First-principles data

Within r2SCAN, Co7 Er3 Mn2 (0001) (space group #166) is found to have a work function of 2.88 eV.
Within PBE0, Al1 In1 O4 Zn1 (space group #63) is found to have a calculated energy band gap of 4.08 eV.
Cd1 O1 Sc3 (space group #221) was studied in r²SCAN+rVV10, where its formation energy from the elements equals -1.55 eV/atom.
Within r2SCAN, CdZnTe2 (space group I-42d) is found to have a density of 5.67 g/cm³, a ΔE vs. competing phases of 5 meV/atom and a cohesive energy (E_coh) of 2.33 eV/atom.
Within r2SCAN, Ru1 Y2 (space group #140) is found to have a modulus of elasticity in shear of 24 GPa and a Young's modulus E of 64 GPa.
Mo1 O32 Sr16 V7 (space group #2) was studied in r²SCAN+U, where its V/N equals 13.4 Å3/atom.
Within r2SCAN, SrCaPb (space group Pnma) is found to have a splitting between the spin-up and spin-down conduction band minima of 0.00 eV, a vertical energy gap from the conduction band edge to the next band up of 0.41 eV, a minimum splitting between the top two valence bands near the VBM of 0.23 eV, a smallest principal effective mass of holes of 0.16 m₀, a largest principal effective mass of holes of 1.82 m₀ and a depth of the highest opposite-spin valence state below the valence band maximum of 0.00 eV.
Within HSE06, Ga2 Mg1 N4 Si1 (space group #121) is found to have a p-type Fermi surface complexity factor calculated with the HSE06 hybrid functional of 1.9, a HSE06 hole effective mass along the lightest direction of 0.78 m₀, a mh* in the heaviest direction (HSE06) of 1.54 m₀, a HSE06 minimum direct VB1–VB2 splitting near the VBM of 0.06 eV, an assured HSE06 complexity factor for holes of 1.8 and an assured HSE06 hole DOS effective mass of 1.71 m₀.
Within HSE06+D3, Al1 Ga3 N20 O56 (space group #82) (without spin polarization) is found to have a calculated energy band gap of 3.83 eV.
scheelite-type KTcO₄ (space group #88) was studied in r2SCAN, where its ε_STH − ε_VBM equals 2.11 eV and its stabilisation energy of the self-trapped hole relative to the delocalised hole equals 0.717 eV.
Br2 Cl1 Si1 (space group #12) was studied in r2SCAN, where its net magnetic moment μ equals 0.00 μ_B/atom.
A neutral Te vacancy defect in F6 Sb1 Te2 (space group #2) (in the tellurium-rich limit) was studied in r²SCAN+rVV10, where its ΔEf equals 1.04 eV.
Ag3 Hf1 Te4 (space group #215) was studied in r2SCAN, where its net magnetic moment μ equals 0.00 μ_B/atom.
Al1 Co4 Mn3 (space group #229) (pair: Al Mn) was studied in a learned potential, in random cells that it relaxed and DFT didn't, where its chemical ordering energy from an ML potential on its own optimized structures, without DFT reoptimization equals 4 meV/atom.
Within HSE06, In4 S2 Se3 (space group #12) is found to have a calculated energy band gap of 1.64 eV.
Fe1 Li2 Pd3 (space group #65) was studied in r2SCAN, where its maximum magnetic moment on an individual atom equals 3.48 μB, its magnetisation μ0M equals 0.58 T, its absolute DOS spin polarization at EF equals 42 % and its lowest energy among non-FM spin configurations, referenced to FM equals 23 meV per magnetic atom.
The (010) surface of M-type LuTaO4 (space group C2/c) was studied in the study of adsorption in HSE06 (starting from r²SCAN's structures), where its ΔE_ads(H₂O) at the HSE06 level equals -0.83 eV.
Within r2SCAN, Ag2 Y1 (space group #139) is found to have a density of 7.94 g/cm³, a ΔE vs. competing phases of -33 meV/atom, a cohesive energy (E_coh) of 3.60 eV/atom and a DOS(EF) of 0.38 per eV per atom.
Within DD-RSH-CAM, K1 Li2 S4 Sb1 (space group #121) is found to have a calculated DD-RSH-CAM band gap of 4.31 eV.
Within r²SCANh, α-BiB3O6 (space group C2) is found to have a calculated energy band gap of 5.23 eV. In the lab, it shows a band gap of 4.55 eV (single crystal).
Within HSE06, B4 ZnO is found to have a bulk modulus calculated with the HSE06 hybrid functional of 145 GPa, a HSE06 shear modulus G of 47 GPa and a HSE06 Young's modulus of 127 GPa. Experimentally, it has a bulk modulus of 139.4 GPa (wurtzite), a shear modulus of 46.3 GPa (zincite, 298 K, isotropic average, constant electric field) and a Young's modulus of 127 GPa.
F4 Te1 (space group #19) was studied in r²SCAN+rVV10, where its V/N equals 14.2 Å3/atom. As measured, it has a volume of 16.07 Å³/atom (diffraction).
O16 Pb1 Se16 Zn31 (space group #5) was studied in r²SCANh, where its formation energy from the elements equals -1.16 eV/atom.
Within r2SCAN, In3AlN4 (space group Cm) is found to have a percentage area of the main crystallographic form in the equilibrium habit of 30 %.
orthorhombic Cr₂Mo₃O₁₂ (element: O, u: Mo 0) was studied in r²SCAN+U with 0 eV on Mo, where its E_f(V_O) at the surface equals 4.44 eV.
La1 Ni1 Sn2 (131) (space group #63) was studied in r2SCAN (remark: on (131), next to Ni), where its r2SCAN H₂* dissociation barrier equals 0.20 eV and its r2SCAN TS energy for H₂ dissociation relative to the gas-phase molecule and clean surface equals -0.14 eV.
Within r²SCAN+rVV10, Ag1 Cl8 Hg2 Rb2 (space group #12) is found to have a net magnetic moment μ of 0.00 μ_B/atom.
Within PBEsol, LaNiSn (space group Pnma) is found to have a net magnetic moment μ of 0.00 μ_B/atom.
Ce1 N6 Nb2 Sr2 (space group #139) was studied in r2SCAN, where its elongation of the crystal's equilibrium form equals 1, its flatness of the Wulff construction equals 1.64, its percentage area of the main crystallographic form in the equilibrium habit equals 38 %, its weighted surface energy of the Wulff shape equals 1.07 J m⁻², its formation energy of a 5-nanometer particle equals -1.319 eV/atom and its ECS sphericity equals 0.88.
Bi1 Ge16 Li1 O48 Zn14 (space group #146) (without spin polarization) was studied in r²SCANh, where its calculated energy band gap equals 3.40 eV.
Within r2SCAN, the (100) surface of Ca4Sb2S (space group I-42d) (remark: may be polar) is found to have an E_surf of 0.89 J m⁻².
Pb1 Si3 (space group #115) was studied in r²SCAN+rVV10, where its net magnetic moment μ equals 0.00 μ_B/atom.